Calculated properties

formula; space group; case; theory; remark; result; expt.
LaSbAs2O8; I-4, tetragonal; -; PBEsol; -; electron band mass 0.70 mₑ; -
MgSn2ZnTe4; C2/m, monoclinic; -; PET-MAD-S 1.6 (machine-learned potential); without LO-TO splitting; highest phonon wavenumber at q = 0 (without LO–TO splitting) 191 cm^-1; -
yttrium(III) selenide; R-3c, rhombohedral; in the Sc2Se3 lattice; HSE06; -; lowest ω_opt(Γ) (< 0 if imaginary) -28.01 cm^-1; -
In4N3P; P3m1, trigonal; -; MS1; -; calculated Eg 0.00 eV; -
Ti2Al3; P4/m; -; LDA; -; mean density of states in a window of roughly ±0.2 eV centred on EF 0.607 states/eV per atom; -
CoNi2Ag; R-3m, rhombohedral; -; HSE06; doubtful: the cells may be in different spin or electronic states, so their differences needn't come from the stated change; "mean density of states in a window of roughly ±0.2 eV centred on EF 0.316 states/eV per atom; near-EF spin polarization -25.86 %; largest atomic spin magnetic moment 2.023 μB"; -
In3AlAs2P2; P3m1, trigonal; -; mBEEF; -; calculated Eg 1.00 eV; -
Cd3Zn4S6Se; R3m, rhombohedral; -; PET-MAD-S 1.6 (machine-learned potential); -; volume per atom 22.4 Å3/atom; -
FrIrF6; R-3, rhombohedral; -; r2SCAN; -; enthalpy of formation -2.14 eV atom⁻¹; -
TaRh2Cu; Pmmm, orthorhombic; -; MACE-MPA-0 (machine-learned potential); -; lowest ω_opt(Γ) (< 0 if imaginary) 106.8 cm^-1; -
LaRu2In2B; P4/mmm; -; PBEsol; -; "mean density of states in a window of roughly ±0.2 eV centred on EF 0.354 states/eV per atom; isotropic shear modulus μ (Hill approximation) 86.50 GPa; isotropic Young's modulus in the Voigt–Reuss–Hill (VRH) scheme 214.2 GPa; C11 298.4 GPa; C12 75.68 GPa; C13 69.60 GPa"; -
Cd2Si2AsSb3; C2; -; HSE06; -; orientationally averaged effective hole mass (harmonic average) 0.124 mₑ; -
WZnAl2; I-4m2; -1% biaxial strain in the (001) plane; WC+SOC; -; mean density of states in a window of roughly ±0.2 eV centred on EF 0.136 states/eV per atom; -
TiNbMoGe; P4mm; -; AM05; -; "mean density of states in a window of roughly ±0.2 eV centred on EF 0.708 states/eV per atom; Fermi velocity averaged over the Fermi surface 3.495 10⁵ m/s"; -
CaSc2ZrO6; R3, rhombohedral; under an applied pressure of 7.5 GPa; PBEsol; -; volume per atom 11.8 Å3/atom; -
calcium disilicide; P6/mmm, hexagonal; in the BaSi2 lattice; PBEsol; without LO-TO splitting; highest phonon wavenumber at q = 0 (without LO–TO splitting) 433 cm^-1; unstrained CaSi2 (layered Zintl phase, R-3m): highest zone-centre phonon 415 cm⁻¹ (powder, Raman spectroscopy)